Computed values

Compound, Space group, System, experiment, Theory, Remark, Result
AsI3, P-31m, -, AsI3 (R-3): volume = 40.19 Å³/atom (diffraction), PET-OMat-S+D3(BJ) (machine-learned potential), -, cell volume per atom 37.0 Å³/atom
Mo4TaTiW2, R-3m, +1% biaxial strain in the (0001) plane, -, EAM (force field), -, strain energy per atom 4.216 meV/atom; average in-plane stress (tensile positive) 4.166 GPa
B3Ni4O10Sb, Cm, -, -, PBE+U, -, enthalpy of formation -1.92 eV atom⁻¹
Ge3N8Si3, P-6, +1% biaxial strain in the (0001) plane, -, DFT (PBE), without LO-TO splitting, highest phonon wavenumber at q = 0 (without LO–TO splitting) 940 1/cm